{"formula": "yttrium iron garnet (YIG)", "xc": "BLYP", "net magnetic moment [μB/atom]": 0.2, "experiment": "saturation moment per atom 0.25 μB (garnet, 0 K)"}
{"formula": "jeppeite (K2Ti6O13)", "sg": "C2/m", "xc": "DFT (r2SCAN)", "volume [Å³/atom]": 13, "experiment": "volume 12.73 Å³/atom (diffraction)"}
{"formula": "body-centered cubic vanadium", "xc": "DFT (r2SCAN)", "elastic constant C66 [GPa]": 15.5}
{"formula": "rock-salt magnesia", "xc": "r²SCAN+D4", "formation energy [eV/atom]": -3.0, "experiment": "formation enthalpy -601.5 kJ/mol (298.15 K)"}
{"formula": "cadmium antimonide", "sg": "Pbca", "xc": "revPBE", "isotropic shear modulus [GPa]": 16.6, "isotropic Young's modulus [GPa]": 43.0, "isotropic Poisson's ratio": 0.294, "elastic constant C11 [GPa]": 50.1, "elastic constant C12 [GPa]": 26.8, "elastic constant C13 [GPa]": 22.1}
{"formula": "Bi1 P2 S7 Tl2", "sg": "C2/c", "xc": "r²SCAN0", "calculated band gap [eV]": 3.8}
{"formula": "α-beryllium hydride", "sg": "Ibam", "xc": "HSE06+D3", "bulk modulus [GPa]": 30}
{"formula": "CaCuP2O7", "sg": "P21/c", "xc": "B3LYP", "static dielectric constant": 8, "experiment": "static permittivity 7.33 (ceramic, microwave frequency)"}